crystal, space group, system, experiment, theory, remark, result
CuNi2Zn, Fm-3m, -, -, PET-OMat-S (machine-learned potential), -, formation enthalpy -0.1 eV atom⁻¹
Al12NbTa2Ti, Pmmm, "neutral vacant aluminum site (site 5 of 6), 32 atoms per supercell, pure elements as reference", -, r2SCAN meta-GGA, -, E_form 2.4 eV
aluminum, -, "slab cut parallel to the (001) plane, thickness ~10 Å, In replacing the outermost Al atoms", -, rSCAN, doubtful, workfunction 4.0 eV
AlCo2Cr, Fm-3m, -, -, WC, doubtful: it includes the strain energy of another functional's geometry, formation enthalpy -0.2 eV atom⁻¹
NaNO2, Imm2, "(010) surface, 8.2 Å film", "bulk NaNO2 (Imm2): optical gap = 3.22 eV (77 K, optical absorption onset)", HSE06@PBE, -, calculated Eg 3.7 eV
GeSi4, R3m, "neutral Si vacancy (site 3 of 8), 30-atom cell, Ge-rich", -, MACE-MPA-0 (machine-learned potential), -, E_form 2.2 eV
wurtzite indium nitride (11-20) surface, -, 5.4 Å slab, -, HSEsol, -, E_vac − E_VBM 5.9 eV
Se6Sn2Ti, R-3, -, -, PBE+D3(BJ), -, calculated Eg 0.0 eV